First-principles data

Crystal	Symmetry	Case	Theory	Result	observed
Hf3Zr3PtSb2	P-62m	+1% biaxial strain in the (0001) plane	DFT (r2SCAN)	a-axis lattice constant 7.869 Å; c 3.664 Å; volumetric mass density 10.55 g cm⁻³; mean NN distance 2.866 Å; min. Hf–1NN distance 2.684 Å; maximum first-shell Hf–neighbour separation r_max 2.684 Å	-
InMn2Rh3	P4/mmm	-	DFT (PBEsol)	a-axis lattice constant 3.051 Å; c 9.216 Å; volumetric mass density 10.32 g cm⁻³; mean NN distance 2.622 Å; min. In–1NN distance 2.754 Å; maximum first-shell In–neighbour separation r_max 3.150 Å	-
Zn₆Hg₂S₆TeSe	#44	+1.6% equibiaxial strain in (001)	hybrid DFT (HSE06)	a-axis lattice constant 8.134 Å; cell length b 8.156 Å; c 11.14 Å; volumetric mass density 5.356 g cm⁻³; mean NN distance 2.405 Å; min. Te–1NN distance 2.602 Å	-
CrPt4Ni3	I4/mmm	-	DFT (PBEsol)	a-axis lattice constant 3.787 Å; c 14.47 Å; volumetric mass density 16.14 g cm⁻³; mean NN distance 2.608 Å; min. Ni–1NN distance 2.607 Å; maximum first-shell Ni–neighbour separation r_max 2.678 Å	-
Sr₂SiCN₄	#12	-	DFT (PBEsol)	a-axis lattice constant 11.31 Å; cell length b 3.987 Å; c 6.623 Å; volumetric mass density 3.187 g cm⁻³; mean NN distance 1.700 Å; cell angle beta (conventional cell) 108.7 degrees	-
Ta₄Ru	#87	-	DFT (r2SCAN)	a-axis lattice constant 7.292 Å; c 3.200 Å; volumetric mass density 16.10 g cm⁻³; mean NN distance 2.766 Å	-
La₃CuSnSe₇	#173	-1% equibiaxial strain in (0001)	DFT (r2SCAN)	a-axis lattice constant 10.66 Å; c 6.479 Å; volumetric mass density 6.000 g cm⁻³; mean NN distance 2.579 Å; min. Cu–1NN distance 2.366 Å; maximum first-shell Cu–neighbour separation r_max 2.366 Å	unstrained La3CuSnSe7 (hexagonal, P63): a = 10.721, c = 6.277 Å, density 6.1208 g/cm³ (calculated from X-ray cell)
hexagonal perovskite barium nickelate	-	-1% equibiaxial strain in (11-20)	hybrid DFT (HSE06)	a-axis lattice constant 5.610 Å; c 4.731 Å; volumetric mass density 6.235 g cm⁻³; mean NN distance 2.044 Å; min. Ni–1NN distance 1.854 Å; maximum first-shell Ni–neighbour separation r_max 1.854 Å	unstrained BaNiO3 (2H hexagonal perovskite, P63/mmc): a = 5.64, c = 4.81 Å (powder, 300 K, XRD)
ScAgZrSe₄	#74	-	DFT (r2SCAN)	a-axis lattice constant 7.923 Å; cell length b 7.962 Å; c 11.24 Å; volumetric mass density 5.247 g cm⁻³; mean NN distance 2.630 Å	-
Zr₂TiSn₂Se₁₀	#156	-1.6% uniaxial strain parallel to [1-100]	HSE06+D3	a-axis lattice constant 3.709 Å; c 31.56 Å; volumetric mass density 5.501 g cm⁻³; mean NN distance 2.645 Å; min. Ti–1NN distance 2.562 Å; maximum first-shell Ti–neighbour separation r_max 2.598 Å	-
HgGaBr₄	#2	+1.5% equibiaxial strain in (001)	HSE06+D3	a-axis lattice constant 6.959 Å; cell length b 7.123 Å; c 9.902 Å; volumetric mass density 4.716 g cm⁻³; mean NN distance 2.383 Å; min. Br–1NN distance 2.310 Å	-
C₄H₉NO₄Se	#7	-	r²SCAN+D3(BJ)	a-axis lattice constant 7.123 Å; cell length b 4.849 Å; c 12.03 Å; volumetric mass density 1.935 g cm⁻³; mean NN distance 1.153 Å; cell angle beta (conventional cell) 117.8 degrees	-